Calculated properties

Cd2CrGe2 (Imm2) (on the lattice of Hg2CrGe2) was studied in PBEsol, where its mean distance to the nearest neighbour equals 2.633 Å and its mean distance from the Cd site to its 8 nearest neighbours equals 2.868 Å.

Within LDA, TiSnSe4 (P3m1) (+1.5% uniaxial deformation along [0001]) (remark: without LO-TO splitting) is found to have a highest zone-center phonon of 275 cm⁻¹.

SmCoCu4Sn (Pnma) was studied in PBE, where its formation energy equals -0.19 eV per atom.

Within PBE, GaInO3 (R3c) ((0001) biaxial strain, ε = +1.5%) is found to have an electron effective mass of 0.15 electron masses.

Cs2PbF6 (Fm-3m) (on the lattice of Cs2GeF6) was studied in PBE, where its mean distance to the nearest neighbour equals 2.358 Å and its mean distance from the Pb site to its 6 nearest neighbours equals 2.103 Å.

AlIn5As6 (Cm) (+2% uniaxial strain along [010], other dimensions held) was studied in SCAN, where its calculated band gap equals 0.17 eV.

Within r²SCAN, Ga3As2P (I-4m2) is found to have a shear modulus (Hill average) of 50.89 GPa, a Young's modulus (Hill average) of 125.2 GPa, an elastic constant C11 of 154.0 GPa, an elastic constant C12 of 24.66 GPa and an elastic constant C13 of 53.33 GPa.

HfTiPt2S8 (C2/m) was studied in PET-MAD-S 1.6 (machine-learned potential) (remark: without LO-TO splitting), where its highest zone-center phonon equals 343 cm⁻¹.

zincblende InP ((001) biaxial strain, ε = +1%) was studied in PBEsol, where its volume equals 25.5 Å³ per atom. Measurements on unstrained InP (F-43m) find a volume of 25.27 Å³/atom (diffraction).

BaVO2S (Pmm2) (+1.5% uniaxial deformation along [010]) was studied in r²SCAN, where its density of states within about 0.2 eV of the Fermi level equals 0.271 states/eV per atom, its spin polarisation near the Fermi level equals 99.08 % and its largest spin moment on one atom equals 1.003 μB.

wurtzite GaN (P63mc) (-1% uniaxial strain along [0001]) was studied in PBEsol (remark: without LO-TO splitting), where its highest zone-center phonon equals 686 cm⁻¹. Experiment gives unstrained GaN (P63mc) a highest zone-centre phonon of 692 cm⁻¹ (300 K, inelastic x-ray scattering).

Within PBE, fcc Fe (Fm-3m) (remark: not the ground state; doubtful) is found to have an elastic constant C44 of 183.3 GPa. Experimentally, it has a C44 of 77 GPa (fcc, 1428 K).

Within PBE, InAlN2 (R3m) (-0.8% uniaxial deformation along [0001]) is found to have a calculated band gap of 0.55 eV. In experiments on Al0.5In0.5N (alloy, wurtzite, P63mc), the optical gap is 2.56 eV (film, sputtered on sapphire, degenerate n-type 10^20-10^21 cm-3, Burstein-Moss shifted).

Within Stillinger-Weber (force field), Zn3S2Se (P3m1) (P3m1-ordered, unlike-pair fraction 33%) is found to have a volume of 20.9 Å³ per atom.

NbP (I41md) (+0.75% biaxial strain in the (001) plane) was studied in PBEsol, where its strain normal to the (001) plane equals -0.766 %.

Within PBE, Ca8Mn3Rh2 (P4mm) is found to have a largest spin moment on one atom of 3.760 μB.